DFT results

GLLB-SC predicts that trigonal Zn₄CdMgSe₆ (space group #156) (-2.25% uniaxial deformation along [11̄00]) has a direction-averaged hole mass mh (harmonic mean) of 0.450 m_e.
r2SCAN0 gives tetragonal VY₂AsO₈ (space group #82) a strong-absorption onset (α = 10 μm⁻¹) of 5.822 eV, a reflectance R at λ = 589 nm of 10.53 %, a 589 nm refractive index of 1.961, an extinction coefficient k at 589 nm of 0.000, a 193 nm refractive index of 2.434 and an extinction coefficient k at 193 nm of 0.622.
r2SCAN gives cubic Cr₄N (space group #221) (remark: doubtful: a missing or small moment may come from starting with too little spin, or none) an E_form of 0.18 eV atom⁻¹.
vdW-DF3-opt2 predicts that triclinic C₁₆H₁₂O₂Se₉ (space group #2) has a volume of 13.6 Å^3/atom.
In the lab, HgS (vermilion, P3121) shows a refractive index of 2.9 (pigment, visible light). TASK gives rhombohedral mercury sulfide (space group #160) a reflectance R at λ = 589 nm of 22.17 %, a 589 nm refractive index of 2.699, an extinction coefficient k at 589 nm of 0.434, a 193 nm refractive index of 1.662 and an extinction coefficient k at 193 nm of 0.804.
r2SCAN+D3(BJ) predicts that HfZrSeO5 (space group Pm) (-1% uniaxial strain along [010]) has a computed bandgap energy of 1.06 eV.
PBEsol gives LaYScAlO6 (space group R3) (-0.5% uniaxial strain along [11-20]) a volume of 12.2 Å^3/atom.
Experimentally, C8H10N2O3 (Cc) at ambient pressure has a volume of 10.17 Å³/atom (223 K, diffraction). LDA gives monoclinic C₈H₁₀N₂O₃ (space group #9) (P = 4 GPa) a volume of 7.2 Å^3/atom.
r2SCAN+D4 gives orthorhombic zinc nitride (space group #69) (-3.6% uniaxial deformation along [001]) a DOS within ~0.2 eV of EF of 0.049 states/eV per atom.
r2SCAN+D3(BJ)-ATM predicts that cubic AuHf₃N (space group #221) has a volume of 16.8 Å^3/atom.
r2SCAN predicts that hexagonal krypton (space group #194) (-1% uniaxial deformation along [11̄00]) (remark: doubtful) has a direction-averaged hole mass mh (harmonic mean) of 3.139 m_e.
PBEsol predicts that orthorhombic AlGa₂N₂P (space group #44) has a computed bandgap energy of 0.00 eV.